Computed values

* Fe (space group Fm-3m): SevenNet-l3i5 (machine-learned potential) shear modulus (Hill average) 68.88 GPa, Young's modulus (Hill average) 174.2 GPa, elastic constant C11 139.9 GPa, elastic constant C12 115.0 GPa, elastic constant C44 174.4 GPa, Poisson's ratio (Hill average) 0.264; vs lab value: Fe (Im-3m): shear modulus = 81.6 GPa (293 K, soft), Young's modulus = 210 GPa (99% Fe), Poisson's ratio = 0.291 (treated as isotropic solid)
* SiSn (space group #186): PBE shear modulus (Hill average) 37.28 GPa, Young's modulus (Hill average) 91.02 GPa, Poisson's ratio (Hill average) 0.221, Vickers hardness (empirical estimate) 5.629 GPa, longitudinal speed of sound in a polycrystal 4.904 km/s
* GeSnO4 (space group #65): PBEsol shear modulus (Hill average) 105.2 GPa, Young's modulus (Hill average) 270.5 GPa
* zinc tetraphosphide (space group #14): PBEsol shear modulus (Hill average) 37.43 GPa, Young's modulus (Hill average) 94.98 GPa, Poisson's ratio (Hill average) 0.269, longitudinal speed of sound in a polycrystal 5.782 km/s, transverse speed of sound in a polycrystal 3.251 km/s, elastic Debye temperature 412.9 K
* Cs4KF5 (space group C2/m): PBEsol shear modulus (Hill average) 13.70 GPa, Young's modulus (Hill average) 36.10 GPa, Poisson's ratio (Hill average) 0.318, longitudinal speed of sound in a polycrystal 3.327 km/s, transverse speed of sound in a polycrystal 1.719 km/s
* TaMo5N6 (space group #156): MACE-MPA-0 (machine-learned potential) shear modulus (Hill average) 33.16 GPa, Young's modulus (Hill average) 94.65 GPa, elastic constant C11 271.7 GPa, elastic constant C12 187.8 GPa, elastic constant C13 164.4 GPa, elastic constant C33 379.5 GPa
* wurtzite zinc telluride (space group #186): BLYP shear modulus (Hill average) 18.43 GPa, Young's modulus (Hill average) 47.61 GPa, elastic constant C11 67.44 GPa, elastic constant C12 29.12 GPa, elastic constant C13 18.94 GPa; vs lab value: ZnTe (F-43m): shear modulus = 23.5 GPa, Young's modulus = 61.1 GPa
* WC (space group P63mc): PET-MAD-S 1.6 (machine-learned potential) shear modulus (Hill average) 36.74 GPa, Young's modulus (Hill average) 105.3 GPa, elastic constant C11 287.7 GPa, elastic constant C12 200.3 GPa, elastic constant C13 243.8 GPa, elastic constant C33 541.8 GPa; vs lab value: WC (P-6m2): shear modulus = 270 GPa (ceramic, typical value), Young's modulus = 710 GPa
* cubic sodium bismuthide: PBEsol shear modulus (Hill average) 10.08 GPa, Young's modulus (Hill average) 25.94 GPa, elastic constant C11 23.67 GPa, elastic constant C12 18.56 GPa, elastic constant C44 22.79 GPa, Poisson's ratio (Hill average) 0.287
* LiRhNiBi (space group #216): MACE-MPA-0 (machine-learned potential) shear modulus (Hill average) 15.76 GPa, Young's modulus (Hill average) 44.94 GPa, elastic constant C11 103.8 GPa, elastic constant C12 100.0 GPa, elastic constant C44 43.82 GPa, Poisson's ratio (Hill average) 0.426
* carbon (space group #227): PBE shear modulus (Hill average) 519.6 GPa, Young's modulus (Hill average) 1113 GPa, elastic constant C11 1051 GPa, elastic constant C12 123.7 GPa, elastic constant C44 560.8 GPa; vs lab value: shear modulus = 511.1 GPa (diamond, single crystal, unrelaxed, resolved on {111}<110> slip system, from measured elastic constants), Young's modulus = 1000 GPa (diamond, type IIa), C11 = 1076.4 GPa (cubic, 298 K), C12 = 125.2 GPa (cubic, 298 K), C44 = 577.6 GPa (295 K, resonant ultrasound spectroscopy)
* CoZnO2 (space group P3m1): rigid-ion Morse (force field) (remark: not the ground state) shear modulus (Hill average) 36.15 GPa, Young's modulus (Hill average) 99.45 GPa, elastic constant C11 190.8 GPa, elastic constant C12 123.3 GPa, elastic constant C13 107.5 GPa, elastic constant C33 154.3 GPa
* TiNbRu2 (space group #123): MACE-MPA-0 (machine-learned potential) shear modulus (Hill average) 47.97 GPa, Young's modulus (Hill average) 133.5 GPa, elastic constant C11 274.8 GPa, elastic constant C12 152.3 GPa, elastic constant C13 188.2 GPa, elastic constant C33 240.4 GPa
* ZrSSe (space group #12): PBE+D3(BJ) shear modulus (Hill average) 26.32 GPa, Young's modulus (Hill average) 63.90 GPa
* LuBiAl2O6 (space group #123): LDA shear modulus (Hill average) 142.9 GPa, Young's modulus (Hill average) 353.9 GPa, elastic constant C11 397.9 GPa, elastic constant C12 142.7 GPa, elastic constant C13 137.9 GPa
* TaNbW2 (space group #216): SevenNet-0 (machine-learned potential) shear modulus (Hill average) 40.83 GPa, Young's modulus (Hill average) 116.7 GPa, elastic constant C11 320.9 GPa, elastic constant C12 251.9 GPa, elastic constant C44 45.72 GPa, Poisson's ratio (Hill average) 0.429
* MgZnO2 (space group #31): MACE-MPA-0 (machine-learned potential) shear modulus (Hill average) 33.59 GPa, Young's modulus (Hill average) 91.28 GPa
* zinc-blende SiGe (space group F-43m): GFN1-xTB (tight binding) shear modulus (Hill average) 39.03 GPa, Young's modulus (Hill average) 100.0 GPa, elastic constant C11 114.3 GPa, elastic constant C12 57.36 GPa, elastic constant C44 48.22 GPa
* TiHf2NbO8 (space group Pmmm): PET-OMat-S (machine-learned potential) shear modulus (Hill average) 91.70 GPa, Young's modulus (Hill average) 240.5 GPa, Poisson's ratio (Hill average) 0.311, longitudinal speed of sound in a polycrystal 6.848 km/s, transverse speed of sound in a polycrystal 3.585 km/s, elastic Debye temperature 519.5 K
* HgZn4S5 (space group #160): PET-OMat-S (machine-learned potential) shear modulus (Hill average) 29.02 GPa, Young's modulus (Hill average) 75.67 GPa, Poisson's ratio (Hill average) 0.304, longitudinal speed of sound in a polycrystal 4.619 km/s, transverse speed of sound in a polycrystal 2.453 km/s, elastic Debye temperature 293.8 K
* Ga2AlAs3 (space group #8): GFN1-xTB (tight binding) shear modulus (Hill average) 27.77 GPa, Young's modulus (Hill average) 72.04 GPa, highest zone-centre vibration of the computed cell 320.7 cm⁻¹, energy relative to the Imm2 order 2.591 meV/atom
* TaCoCu (space group Imma): EAM (force field) shear modulus (Hill average) 66.09 GPa, Young's modulus (Hill average) 176.1 GPa, Poisson's ratio (Hill average) 0.332, longitudinal speed of sound in a polycrystal 4.541 km/s, transverse speed of sound in a polycrystal 2.276 km/s, elastic Debye temperature 321.9 K
* rutile hafnium oxide: LDA shear modulus (Hill average) 107.7 GPa, Young's modulus (Hill average) 281.6 GPa, elastic constant C11 296.2 GPa, elastic constant C12 220.0 GPa, elastic constant C13 170.0 GPa; vs lab value: HfO2 (P21/c): shear modulus = 109.2 GPa (powder, sonic resonance at room temperature); HfO2 (monoclinic, P21/c): Young's modulus = 246 GPa (ceramic, 298 K)
* TaHf2WO8 (space group #35): SevenNet-l3i5 (machine-learned potential) shear modulus (Hill average) 76.39 GPa, Young's modulus (Hill average) 204.5 GPa, Poisson's ratio (Hill average) 0.339, longitudinal speed of sound in a polycrystal 5.801 km/s, transverse speed of sound in a polycrystal 2.866 km/s, elastic Debye temperature 411.2 K